Computed values

crystal, symmetry, case, observed, theory, remark, result
tetragonal Ga4PAs3, "P-4m2, No. 115", -, -, PET-OMat-S (machine-learned potential), -, heat of formation -0.35 eV per atom
tetragonal PtPdCuSn, "I-4m2, No. 119", -, -, r2SCAN, -, bulk resistivity at room temperature 8.0 micro-ohm cm
trigonal Pb2CdI6, "P-31m, No. 162", (0001) in-plane biaxial strain of -2.25%, -, r²SCAN+D3(BJ), without LO-TO splitting, highest Γ-point phonon frequency 127 cm⁻¹
orthorhombic PbSi3CGe3, "Pmm2, No. 25", (100) in-plane biaxial strain of +2.4%, -, PBEsol, -, mean atomic volume 21.0 Å^3/atom
orthorhombic Ga2Al2As3Sb, "Fmm2, No. 42", -, -, GFN1-xTB (tight binding), -, B_0 62 GPa
CaSiN2, I-42d, -, -, LDA, -, hole eff. mass (directional harmonic avg.) 1.250 mₑ
monoclinic Mg2CaI6, "C2/m, No. 12", -, -, rVV10, doubtful, effective mass of electrons 0.30 mₑ
tetragonal AgAlTe2, "I-42d, No. 122", (110) in-plane biaxial strain of +1.6%, -, PBEsol, without LO-TO splitting, highest Γ-point phonon frequency 306 cm⁻¹
tetragonal Ta4Au, "I4/m, No. 87", -, -, r²SCAN+SOC, -, mean atomic volume 17.8 Å^3/atom
trigonal KSrRhF6, "P312, No. 149", -, -, HISS, without LO-TO splitting, highest Γ-point phonon frequency 552 cm⁻¹
YHTe2, P21/m, -, -, rVV10, -, effective mass of electrons 0.58 mₑ
B2 MnRh, -, -, volume 14.20 Å³/atom (diffraction), SCAN+rVV10, -, mean atomic volume 13.6 Å^3/atom
rhombohedral Ag2HfCl6, "R-3, No. 148", -, -, PBEsol, -, softest optical mode frequency at q = 0 (negative if unstable) 34.90 cm⁻¹; average high-frequency dielectric constant 4.181; direction-averaged n(0) 2.045; optical anisotropy Δn (n_e − n_o) 0.059
hexagonal Ta4AuC2P, "P-6m2, No. 187", -, -, PBEsol, -, "softest optical mode frequency at q = 0 (negative if unstable) 72.34 cm⁻¹; phonon-limited basal-plane resistivity at 300 K 24.34 micro-ohm cm; ρ_c (phonon-limited, 300 K) 42.49 micro-ohm cm; dimensionless electron–phonon coupling λ_el-ph 0.428; electron mean free path (EMFP) at 300 K 5.803 nm"
chalcopyrite CuInS2, I-42d, -, thermal conductivity 0.037 W/(cm K) (chalcopyrite), PBEsol, -, softest optical mode frequency at q = 0 (negative if unstable) 72.39 cm⁻¹; average lattice thermal conductivity at 300 K 11.52 W/(m·K); phonon thermal conductivity κ_ph in the plane normal to c at 300 K 11.45 W/(m·K); lattice contribution to the c-axis thermal conductivity at 300 K 11.65 W/(m·K); orientation-averaged phonon thermal conductivity at 300 K for isotopically pure material 11.58 W/(m·K)
triclinic NaBaAgSnTeS3, "P1, No. 1", -, -, HISS, -, theoretical bandgap energy 2.63 eV